Calculated properties

Task: estimate the transition-state theory on optB88-vdW//r²SCAN+rVV10 result for (cyclopentadienyl)tris(dimethylamido)hafnium adsorbed on a full inhibitor layer of methanesulfonic acid (bound by MeSO3H + NH2* → CH3SO3* + NH3; 3.4 per nm²), less one molecule per cell, on amorphous Si3N4 film surface with NH2 and NH site densities of 4.3 and 4.3 nm⁻², respectively (1.16 nm² cell, gas at 10 Pa) (remark: not checked against measurements; one patch of a glass that a learned potential made; the slab has a lower form; with estimated vibrations).
Answer: base-10 logarithm of the equilibrium fractional coverage of the intact adsorbate at 250 °C, without reactions -4.2

Task: estimate the one-shot HSE06 on r²SCAN+rVV10 orbitals and geometries result for a substrate-free HfO2 film with a thickness of 8 cation layers, cut parallel to the (100) plane of the polar Pca21 crystal (polar axis c, in-plane lattice relaxed, with areas as cut, bare) (remark: not checked against measurements).
Answer: γ_surf (mean of both faces) 1.36 J/m^2, E − E(bulk monoclinic P21/c) 340.6 meV per cation and relative energy of the parent bulk polymorph, referenced to bulk monoclinic P21/c 71.9 meV per cation

Task: estimate the HISS + one-dimensional multiphonon theory with HSE06 coupling result for As on Si's site next to C on Si's site in diamond cubic Si (Fd-3m) (net spin 1 μB at charge 0 and 0 μB at charge -1) (remark: the pair isn't bound at some charges; such values missed their lab check badly, and real capture can be far faster).
Answer: direct non-radiative multiphonon capture cross-section for electrons at room temperature, defect initially in charge state 0 1.2e-14 cm²

Q: What does LDA give for polar Pca2₁ Hf0.5Zr0.5O2 containing In on 12.5% of cation sites together with compensating O-site vacancies on 3.12% of O sites (stress-free, one quasi-random Hf14Zr14In4O62 cell) (remark: the polar phase is strongly distorted)?
A: The direction-averaged clamped-strain static permittivity is 28.9, the κ along the long axis a (static, fixed strain) is 21.8, the constant-strain static dielectric constant, b-axis component is 28.7 and the static dielectric constant parallel to the polarization axis c at constant strain is 36.2.

Task: estimate the HSE06 result for a P vacancy in zinc-blende InP (charge 0, spin 1/2, about D2d symmetry, nucleus: P with 4 In at 2.56 to 2.65 Å, 2.65 Å from the atom with the most spin, mean of 4 alike) (remark: this charge is never the stable one; a mean over unlike nuclei or directions).
Answer: Voronoi atomic spin population ρ -0.005 electrons and N_p↑ − N_p↓ in the atom's PAW sphere -0.003 electrons

Q: What does PBE0-D3(BJ)//ωB97X-D3(BJ) give for the unimolecular gas-phase decomposition of PH(CF3) to PH + CF3 (remark: not checked against measurements)?
A: The energy required to break the bond at T = 0 K is 2.75 eV.

Q: What does scalar-relativistic r²SCAN give for an isolated neutral I–Os atom pair (lowest electronic state found)?
A: The ε_HOMO(R = 0.4 Å) is -2.80 eV, the ε_HOMO(R = 0.45 Å) is -5.65 eV, the ε_HOMO(R = 0.5 Å) is -6.31 eV, the ε_HOMO(R = 0.6 Å) is -1.90 eV, the ε_HOMO(R = 0.7 Å) is -3.13 eV and the ε_HOMO(R = 0.8 Å) is -3.81 eV.

Q: What does r²SCAN+rVV10 give for an α-In2Se3-type monolayer of In2S3 (at +2% biaxial strain, uniform polarization reversal at fixed lattice, starting with the fourfold metal below and sixfold above, s is the path length over all atoms) (remark: not checked against measurements)?
A: The energy relative to the start at s = 0.3 Å is 5.0 meV per 5-atom cell, the energy relative to the start at s = 0.6 Å is 16.7 meV per 5-atom cell, the energy relative to the start at s = 0.91 Å is 30.8 meV per 5-atom cell, the energy relative to the start at s = 1.22 Å is 40.7 meV per 5-atom cell, the energy relative to the start at s = 1.46 Å is 43.0 meV per 5-atom cell and the energy relative to the start at s = 1.84 Å is 37.8 meV per 5-atom cell.

Q: What does HSE06 on r²SCAN+rVV10 geometries give for zincblende AlN with 4.17% of the cations replaced by Ti and 4.17% of the anions by C (stress-free, one quasi-random Al46Ti2C2N46 cell) (remark: this method missed its lab check)?
A: The calculated bandgap (counting any defect levels) is 3.92 eV.

Task: estimate the r²SCAN result for Y-substituted wurtzite Al0.75Sc0.25N (16.7% cation-site substitution) (stress-free, one quasi-random Al28Sc12Y8N48 cell, lowest unconstrained path found for polarization reversal in 48 formula units) (remark: not checked against measurements).
Answer: transition-state energy for polarization switching, relative to the initial polar state 45.0 meV per formula unit

Task: estimate the r²SCAN result for Σ5 (210)[001] STGB self-diffusion in fcc Al (remark: this method missed its lab check; may depend on the cell's width).
Answer: activation energy in the easiest direction minus the bulk value -0.81 eV

Q: What does PW6B95-D3(BJ)//ωB97X-D3(BJ) give for the gas-phase ligand exchange TiF4 + Si2H6 → TiHF3 + SiH3SiH2F (remark: not checked against measurements)?
A: The enthalpy change from reactants to products at 298 K is 79.2 kJ mol⁻¹.

Task: estimate the optB88-vdW//rev-vdW-DF2 result for IrSi (100) (No. 62) (outer planes as cut: Si/Si/Ir2/Si at depths of 0.0/0.7/1.8/2.8 Å, axes: 5.6 × 3.3 × 6.3 Å) (remark: not checked against measurements).
Answer: workfunction 5.01 eV
In experiments on IrSi (Pnma), the work function is 5.08 eV (photoemission in UHV).

Task: estimate the PBEsol + harmonic transition-state theory on rescaled RPBE geometries and vibrations result for interstitial Cl diffusion in Ni (No. 225) (ferromagnetic, under 1 bar each of HCl and H2, as if the solution stayed dilute and no compound formed) (remark: not checked against measurements).
Answer: log₁₀[Φ/(atoms m⁻¹ s⁻¹)] at 100 °C -63.0, log₁₀[Φ/(atoms m⁻¹ s⁻¹)] at 400 °C -27.3 and log₁₀[Φ/(atoms m⁻¹ s⁻¹)] at 800 °C -10.6

Q: What does r²SCAN give for a Zn atom (bonded to 4 O; to 5 O without the defect; 3.67 Å from the defect) at an O vacancy (charge 0; the missing O was bonded to 1 In, 1 Ga and 2 Zn; nearest metals Ga at 1.5 Å, In at 2.0 Å, Zn at 2.1 Å, Zn at 2.8 Å and Zn at 2.9 Å) in In-Ga-Zn oxide (amorphous, 5:1:6 metal atomic ratio) (remark: not checked against measurements; a learned potential made the glass; with the core hole its sign may differ)?
A: The initial-state contribution to the Zn 1s binding energy shift from the average over Zn atoms in the defect-free film is 0.02 eV and the initial-state contribution to the Zn 1s binding energy shift, referenced to the same atom with no defect present is 0.07 eV.

Q: What does PBEsol ΔSCF on r²SCAN+rVV10 geometries give for a Si atom (bonded to 4 Cl, and to O of the surface) of intact adsorbed SiCl4 on clean a-InGaZnO4 slab (coverage 0.86 per nm²) (remark: not checked against measurements; one small patch, and a learned potential made the glass; at best metastable, as a reacted form is lower)?
A: The Si 2p3/2 BE shift from Si with 4 bonded Cl neighbors in SiCl4 vapor is -1.00 eV.